DFT (LDA) run on rocksalt CsF finished: ν (Hill average) = 0.341, longitudinal sound velocity v_l (polycrystalline) = 3.116 km/s, isotropic aggregate V_S = 1.530 km/s, θ_D from the mean sound velocity = 176.0 K; vs experiment: Poisson's ratio = 0.318 (Voigt-Reuss-Hill average of Haussühl's measured elastic constants), Debye temperature = 245 K
SCAN run on rocksalt LiF finished: ν (Hill average) = 0.211, longitudinal sound velocity v_l (polycrystalline) = 7.804 km/s, isotropic aggregate V_S = 4.721 km/s, θ_D from the mean sound velocity = 782.0 K; vs experiment: Poisson's ratio = 0.225, longitudinal speed of sound = 7.2 km/s (298 K), transverse speed of sound = 4.305 km/s (NaCl structure, polycrystal, derived from elastic constants and density, VRH average), Debye temperature = 737 K (calorimetric, from T^3 law near 0 K)
DFT-PBEsol run on half-Heusler ScNiSb (space group F-43m) finished: ν (Hill average) = 0.239, longitudinal sound velocity v_l (polycrystalline) = 5.579 km/s, isotropic aggregate V_S = 3.268 km/s, θ_D from the mean sound velocity = 409.1 K
DFT-PBEsol run on α-Sn (space group Fd-3m) finished: ν (Hill average) = 0.279, empirically estimated Vickers hardness = 3.324 GPa, longitudinal sound velocity v_l (polycrystalline) = 3.556 km/s, isotropic aggregate V_S = 1.968 km/s, θ_D from the mean sound velocity = 200.2 K; vs experiment: Debye temperature = 210 K (gray, calorimetric, low-temperature limit); Sn (beta (white tin), I41/amd): Poisson's ratio = 0.33; Sn (body-centred tetragonal, I41/amd): Knoop hardness = 7 kgf/mm²; Sn (white, I41/amd): longitudinal speed of sound = 3.3 km/s (298 K); Sn (β-Sn (white), I41/amd): transverse speed of sound = 1650 m/s (293 K)
PBEsol+D3(BJ) run on alpha-CsSnI3 (space group Pm-3m) finished: ν (Hill average) = 0.305, longitudinal sound velocity v_l (polycrystalline) = 2.613 km/s, isotropic aggregate V_S = 1.385 km/s, θ_D from the mean sound velocity = 130.2 K
PBE+D3 run on rocksalt CdS finished: ν (Hill average) = 0.291, longitudinal sound velocity v_l (polycrystalline) = 4.755 km/s, isotropic aggregate V_S = 2.581 km/s, θ_D from the mean sound velocity = 314.0 K; vs experiment: CdS (P63mc): longitudinal speed of sound = 4.5 km/s (single crystal, 300 K, piezoelectrically active mode); CdS (hexagonal, P63mc): Poisson's ratio = 0.38 (polycrystal, 293 K), Debye temperature = 215 K; CdS (hexagonal, point group 6mm, P63mc): transverse speed of sound = 1800 m/s (single crystal, shear mode)
RPBE run on cubic AlP finished: ν (Hill average) = 0.251, empirically estimated Vickers hardness = 7.128 GPa, longitudinal sound velocity v_l (polycrystalline) = 7.920 km/s, isotropic aggregate V_S = 4.565 km/s, θ_D from the mean sound velocity = 544.9 K; vs experiment: Knoop hardness = 500 kgf/mm² (zincblende, 300 K), Debye temperature = 687 K (300 K)
DFT-PBEsol run on cubic O2 Ti1 (space group Fm3̄m), fixed HfO₂ cell finished: ν (Hill average) = 0.348; vs experiment: unstrained O2 Ti1 (phase not stated): Poisson's ratio = 0.28 (polycrystal, 298 K)
vdW-DF-cx run on zincblende GaP finished: ν (Hill average) = 0.240, empirically estimated Vickers hardness = 7.878 GPa, longitudinal sound velocity v_l (polycrystalline) = 6.078 km/s, isotropic aggregate V_S = 3.553 km/s, θ_D from the mean sound velocity = 430.5 K; vs experiment: Poisson's ratio = 0.31 (single crystal), Knoop hardness = 8.24 GPa, longitudinal speed of sound = 6.32 km/s (298 K), transverse speed of sound = 3.75 km/s, Debye temperature = 446 K (sphalerite)
SCAN run on 3C-Ag finished: ν (Hill average) = 0.370, longitudinal sound velocity v_l (polycrystalline) = 3.811 km/s, isotropic aggregate V_S = 1.733 km/s, θ_D from the mean sound velocity = 225.8 K; vs experiment: Poisson's ratio = 0.37 (fcc, annealed), longitudinal speed of sound = 3650 m/s (298 K), transverse speed of sound = 1.61 km/s (polycrystal, 295 K), Debye temperature = 220 K (approximate, rounded value)
DFT (LDA) run on cubic Br4 Sn1 (space group P4̄3m) finished: ν (Hill average) = 0.278
DFT-PBEsol run on cubic Br3 Cd1 Rb1 (space group Pm3̄m) finished: ν (Hill average) = 0.314, longitudinal sound velocity v_l (polycrystalline) = 3.220 km/s, isotropic aggregate V_S = 1.676 km/s, θ_D from the mean sound velocity = 175.2 K
DFT-PBE run on AuCu3-type ScIn₃ (space group Pm3̄m) finished: ν (Hill average) = 0.326, longitudinal sound velocity v_l (polycrystalline) = 3.506 km/s, isotropic aggregate V_S = 1.781 km/s, θ_D from the mean sound velocity = 207.7 K
rev-vdW-DF2 run on cubic Cl4 Sn1 (space group P4̄3m) finished: ν (Hill average) = 0.219
DFT (LDA) run on antifluorite Na2Se (space group Fm-3m) finished: ν (Hill average) = 0.257, longitudinal sound velocity v_l (polycrystalline) = 4.249 km/s, isotropic aggregate V_S = 2.430 km/s, θ_D from the mean sound velocity = 276.6 K
RPBE run on cubic C1 Ga1 Mg3 (space group Pm3̄m) finished: ν (Hill average) = 0.233, longitudinal sound velocity v_l (polycrystalline) = 6.195 km/s, isotropic aggregate V_S = 3.654 km/s, θ_D from the mean sound velocity = 462.4 K
WC run on L12 TiPt₃ (space group Pm3̄m) finished: ν (Hill average) = 0.301, longitudinal sound velocity v_l (polycrystalline) = 4.920 km/s, isotropic aggregate V_S = 2.626 km/s, θ_D from the mean sound velocity = 354.9 K
DFT-PBEsol run on cubic perovskite BaZrO₃, fixed SrZrO₃ cell finished: ν (Hill average) = 0.264, longitudinal sound velocity v_l (polycrystalline) = 7.205 km/s, isotropic aggregate V_S = 4.080 km/s, θ_D from the mean sound velocity = 559.2 K; vs experiment: unstrained BaZrO3 (Pm-3m): Poisson's ratio = 0.237 (polycrystal, 96% dense, 298 K), Debye temperature = 544 K (from elastic constants, ultrasonic pulse echo)
r2SCAN+rVV10 run on rock-salt YN (space group Fm-3m) finished: ν (Hill average) = 0.198, longitudinal sound velocity v_l (polycrystalline) = 7.702 km/s, isotropic aggregate V_S = 4.727 km/s, θ_D from the mean sound velocity = 635.6 K
optB86b-vdW run on zincblende AlAs (space group F4̄3m) finished: ν (Hill average) = 0.262, empirically estimated Vickers hardness = 5.977 GPa, longitudinal sound velocity v_l (polycrystalline) = 5.807 km/s, isotropic aggregate V_S = 3.299 km/s, θ_D from the mean sound velocity = 382.5 K; vs experiment: Poisson's ratio = 0.26 (zincblende), Knoop hardness = 5 GPa, longitudinal speed of sound = 5.7 km/s (approximate, derived from GaAs/AlAs superlattice line frequencies with elastic model, along growth axis, Raman folded acoustic phonons), Debye temperature = 400 K (sphalerite)
r2SCAN+D3(BJ) run on CsCl-type CsI (space group Pm-3m) finished: ν (Hill average) = 0.239, longitudinal sound velocity v_l (polycrystalline) = 2.330 km/s, isotropic aggregate V_S = 1.364 km/s, θ_D from the mean sound velocity = 124.2 K; vs experiment: Poisson's ratio = 0.265 (isotropic value compiled from measured elastic data), longitudinal speed of sound = 2.212 km/s (CsCl structure, polycrystal, derived from elastic constants and density, VRH average), transverse speed of sound = 1.276 km/s (CsCl type, 286 K, Hill average of single-crystal elastic constants, ultrasonic pulse), Debye temperature = 102 K (from measurements near half the Debye temperature)
MEAM (force field) run on CsCl-type MgY, Pmma before structural optimization finished: ν (Hill average) = 0.287, longitudinal sound velocity v_l (polycrystalline) = 4.597 km/s, isotropic aggregate V_S = 2.510 km/s, θ_D from the mean sound velocity = 279.2 K
DFT-PBE run on K2PtCl6-type Rb₂WCl₆ finished: ν (Hill average) = 0.274, longitudinal sound velocity v_l (polycrystalline) = 2.234 km/s, isotropic aggregate V_S = 1.247 km/s, θ_D from the mean sound velocity = 133.5 K
PW91 run on clausthalite (PbSe) finished: ν (Hill average) = 0.259, longitudinal sound velocity v_l (polycrystalline) = 3.260 km/s, isotropic aggregate V_S = 1.859 km/s, θ_D from the mean sound velocity = 196.9 K; vs experiment: Poisson's ratio = 0.29 (300 K, ultrasonic pulse-echo), longitudinal speed of sound = 3200 m/s (300 K, ultrasonic pulse-echo), transverse speed of sound = 1760 m/s (NaCl type), Debye temperature = 138 K (200 K, calorimetric)
DFT-PBEsol run on rocksalt NaI finished: ν (Hill average) = 0.272, longitudinal sound velocity v_l (polycrystalline) = 2.802 km/s, isotropic aggregate V_S = 1.567 km/s, θ_D from the mean sound velocity = 162.4 K; vs experiment: Poisson's ratio = 0.28 (single crystal, 300 K, isotropic average of handbook single-crystal elastic constants), longitudinal speed of sound = 2.72 km/s (298 K), transverse speed of sound = 1.518 km/s (NaCl structure, polycrystal, derived from elastic constants and density, VRH average), Debye temperature = 163 K (single crystal, calorimetric, specific heat from 2.4 to 8 K)
DFT-PBEsol run on Mg4PbSiO8 (space group F-43m) finished: ν (Hill average) = 0.302, longitudinal sound velocity v_l (polycrystalline) = 6.856 km/s, isotropic aggregate V_S = 3.652 km/s, θ_D from the mean sound velocity = 550.1 K
WC run on cubic Ba1 Se1 (space group Fm3̄m), fixed BaS cell finished: ν (Hill average) = 0.312, longitudinal sound velocity v_l (polycrystalline) = 4.174 km/s, isotropic aggregate V_S = 2.183 km/s, θ_D from the mean sound velocity = 228.9 K
DFT-PBEsol run on cubic Cd3 Te4 Zn1 (space group P4̄3m) finished: ν (Hill average) = 0.335, longitudinal sound velocity v_l (polycrystalline) = 3.348 km/s, isotropic aggregate V_S = 1.667 km/s, θ_D from the mean sound velocity = 174.5 K
revPBE run on B2 IrAl (space group Pm-3m) finished: ν (Hill average) = 0.324, longitudinal sound velocity v_l (polycrystalline) = 5.145 km/s, isotropic aggregate V_S = 2.625 km/s, θ_D from the mean sound velocity = 364.6 K
DFT-PBE run on cubic Cs₂SnBr₆ finished: ν (Hill average) = 0.270, longitudinal sound velocity v_l (polycrystalline) = 1.885 km/s, isotropic aggregate V_S = 1.057 km/s, θ_D from the mean sound velocity = 102.9 K
DFT-r2SCAN run on alpha-Ge finished: ν (Hill average) = 0.200, empirically estimated Vickers hardness = 8.295 GPa, longitudinal sound velocity v_l (polycrystalline) = 5.276 km/s, isotropic aggregate V_S = 3.230 km/s, θ_D from the mean sound velocity = 373.8 K; vs experiment: Poisson's ratio = 0.278 (close to -s12/s11, cube-axis value), microindentation hardness = 7.8 GPa, longitudinal speed of sound = 5400 m/s, or 5.4 km/s (low frequency), transverse speed of sound = 3.2 km/s (cubic), Debye temperature = 366 K (calorimetric, low-temperature limit)
vdW-DF-cx run on cubic perovskite CsSnCl₃ finished: ν (Hill average) = 0.306, longitudinal sound velocity v_l (polycrystalline) = 3.458 km/s, isotropic aggregate V_S = 1.828 km/s, θ_D from the mean sound velocity = 186.4 K